Calculated properties

r2SCAN meta-GGA run on TlMnSe2 [R-3m] finished: calculated density = 7.25 g/cc, E_compound − E_competing phases = -1 meV per atom, cohesive energy of the solid = 3.26 eV per atom, DOS at the Fermi level = 0.32 per eV per atom
r2SCAN meta-GGA run on TaRe2B6 [Cmcm] finished: net spin moment = 0.00 μB per atom
HSE06 hybrid DFT run on Cs2Se2 [P-62m] finished: calculated smallest direct band-gap energy E_g,dir = 2.14 eV
HSE06 hybrid DFT run on HgBe4Te5 [I-4] finished: formation energy per atom = -0.43 eV per atom
GGA-PBE run on H4Si4B2O9 [P1] finished: formation energy per atom = -1.92 eV per atom
GGA-PBE run on O3-potassium chromium disulfide finished: calculated smallest direct band-gap energy E_g,dir = 1.29 eV
r²SCAN+rVV10 run on Cs2SbBr6 [Fm-3m] finished: calculated density = 4.60 g/cc, E_compound − E_competing phases = -32 meV per atom, cohesive energy of the solid = 2.80 eV per atom, DOS at the Fermi level = 0.38 per eV per atom
r2SCAN meta-GGA run on UGe2 (uranium digermanide) [P21/m] finished: max. atomic moment = 2.25 μB, magnetization = 0.00 T, unsigned degree of spin polarisation at E_F = 0.0 %, energy of the lowest non-ferromagnetic order relative to the ferromagnetic state = -47 meV per magnetic atom [experiment: UGe2 (Cmmm): saturation magnetisation 0.24 T; UGe2 (orthorhombic, Cmmm): ordered moment 1.4 μB (for U, quoted from earlier experiment)]
r²SCANh run on LiCuS [Cmme] finished: calculated E_g = 2.12 eV [experiment: LiCuS (phase not stated): optical gap 2.0 eV (indirect transition assumed, sputtered film, optical transmission and reflection)]
r2SCAN meta-GGA run on Rb3Hg4F12 [Im-3m] finished: net spin moment = 0.00 μB per atom
r²SCAN+rVV10 run on LiMnP [P4222] finished: calculated density = 3.23 g/cc, E_compound − E_competing phases = 30 meV per atom, cohesive energy of the solid = 3.60 eV per atom [experiment: LiMnP (LiMnP type, P4/nmm): density 3.05 g/cm³ (measured density)]
r²SCAN+U run on Cs3Mn5O12 [P1] (remark: the magnetic order is undecided) finished: max. atomic moment = 3.32 μB, magnetization = 0.19 T, energy of the lowest non-ferromagnetic order relative to the ferromagnetic state = -1 meV per magnetic atom
r²SCAN+rVV10 run on NaAlSe2 [I-4], no spin finished: calculated density = 3.23 g/cc, cohesive energy of the solid = 3.68 eV per atom
HSEsol run on vacancy-ordered double perovskite Cs2SnCl6 [Fm-3m] finished: calculated E_g = 4.15 eV [experiment: band gap 3.9 eV (vacancy-ordered double perovskite)]
r2SCAN meta-GGA run on ZnWO4 (zinc tungsten oxide) [C2/m] finished: calculated density = 6.76 g/cc, E_compound − E_competing phases = 31 meV per atom, cohesive energy of the solid = 5.58 eV per atom [experiment: ZnWO4 (P2/c): density 7.87 g/cm³]
r²SCAN+D4 run on Ge2P2S6 [P21/c] finished: gravimetric O2 uptake in the first step = 7.6 %
r²SCAN+U run on CuVF6 [P4/mmm] finished: calculated density = 3.12 g/cc, E_compound − E_competing phases = 95 meV per atom, DOS at the Fermi level = 0.51 per eV per atom
r²SCAN+U run on Ca2FeZrO6 [P21/c] finished: formation energy per atom = -2.91 eV per atom
r²SCAN+rVV10 run on Cs3Zn4Sb5O18 [C2/m] finished: calculated density = 5.55 g/cc, E_compound − E_competing phases = 78 meV per atom, cohesive energy of the solid = 4.14 eV per atom
r²SCAN+U run on Sr2CrWO6 [C2/m] finished: calculated density = 6.94 g/cc
HSE06 hybrid DFT run on Sr2TmNbO6 [Imm2] finished: average volume per atom = 14.2 Å³ per atom
GGA-PBE run on WIrB [Pnma], without spin polarization finished: calculated density = 17.65 g/cc, cohesive energy of the solid = 7.56 eV per atom, DOS at the Fermi level = 0.28 per eV per atom
GGA-PBE run on KCuThSe3 [Cmcm] finished: average volume per atom = 28.6 Å³ per atom
r2SCAN meta-GGA run on TlAlF4·H2O [P-1] finished: calculated density = 4.82 g/cc, E_compound − E_competing phases = 29 meV per atom, cohesive energy of the solid = 4.35 eV per atom
r²SCAN+U run on LuFeO3 [Fddd] finished: formation energy per atom = -2.70 eV per atom
r2SCAN meta-GGA run on Na4Sn3S8 [P-4] finished: calculated density = 2.80 g/cc, E_compound − E_competing phases = 68 meV per atom, cohesive energy of the solid = 3.37 eV per atom [experiment: Na4Sn3S8 (monoclinic, C2/c): density 3.23 g/cm³]
r2SCAN meta-GGA run on Mn3B [Cmcm] finished: formation energy per atom = -0.22 eV per atom
optB86b-vdW run on Hg2Se [C2/c] finished: formation energy per atom = -0.05 eV per atom
r²SCAN, of the electrons alone run on La2(CN2)3 [C2/m] finished: refractive index n = 2.049, double refraction = 0.662
r²SCAN+D4 run on NbI2Br2 [P-1] finished: average volume per atom = 33.9 Å³ per atom
an optimally tuned hybrid (PBE-based, with a spin-orbit correction) run on Li2SrSnSe4 [I-42m] finished: calculated optimally tuned hybrid-functional separation between the lowest direct gap and the fundamental gap = 0.00 eV
r²SCAN+rVV10 run on TaVO3(OH) [P21] finished: calculated density = 7.14 g/cc, E_compound − E_competing phases = 73 meV per atom, cohesive energy of the solid = 6.35 eV per atom